Calculated properties

DFT-r2SCAN run on LaPd2P2 [I4/mmm, tetragonal] finished: energy of formation = -1.09 eV/atom
DFT-r2SCAN run on chalcostibite CuSbS2 [Pnma] finished: energy of formation = -0.32 eV/atom; vs measured: formation enthalpy = -126.9 kJ/mol (powder, 298 K, EMF with a Cu+ solid electrolyte)
DFT-r2SCAN run on La3BiCu2O8 [P4mm, tetragonal] finished: energy of formation = -2.42 eV/atom
r²SCAN+U run on BaNiO2 [Cmcm, orthorhombic] finished: energy of formation = -2.01 eV/atom